## Pt5Se4 (space group P2_1/c)
r2SCAN+rVV10 results
mean atomic volume: 19 Å3/atom
experiment: volume = 18.35 Å³/atom (diffraction)

## orthorhombic GdFeO3
r2SCAN0 results
mean atomic volume: 11 Å3/atom
experiment: volume = 11.50 Å³/atom (diffraction)

## SbAs (space group R3m)
r2SCAN+D4 results
mean atomic volume: 26 Å3/atom
experiment: SbAs (R-3m): volume = 25.35 Å³/atom (diffraction)

## Tl3TaS4 (space group I-43m)
r2SCAN+D4 results
mean atomic volume: 29 Å3/atom
experiment: volume = 28.20 Å³/atom (diffraction)

## B2 TiRu
revTPSS results
mean atomic volume: 14 Å3/atom
experiment: volume = 14.42 Å³/atom (diffraction)

## hexagonal Mn5Si3
r2SCAN0 results
mean atomic volume: 15 Å3/atom
experiment: volume = 12.38 Å³/atom (diffraction)

## BaCu2GeS4 (space group P3121)
AM05 results
mean atomic volume: 21 Å3/atom
experiment: BaCu2GeS4 (P31): volume = 21.65 Å³/atom (diffraction)

## MoBr3 (space group Pmmn)
PET-OMat (a learned potential that was trained on PBE), at its own relaxed structure and not DFT's results
remark: in space group P6_3/mcm
mean atomic volume: 36 Å3/atom
experiment: volume = 28.70 Å³/atom (298 K, diffraction)

## half-Heusler MnNiSb (space group F-43m)
r2SCAN+D3 results
mean atomic volume: 17 Å3/atom
experiment: volume = 17.35 Å³/atom (diffraction)

## NaInSe2 (space group R-3m)
LAK results
mean atomic volume: 25 Å3/atom
experiment: volume = 23.79 Å³/atom (diffraction)

## face-centered cubic Pt
LDA results
mean atomic volume: 15 Å3/atom
experiment: volume = 15.08 Å³/atom (diffraction)

## magnetite (Fe3O4) (space group Fd-3m)
HSE06 results
mean atomic volume: 11 Å3/atom
experiment: volume = 10.53 Å³/atom (8 K, diffraction)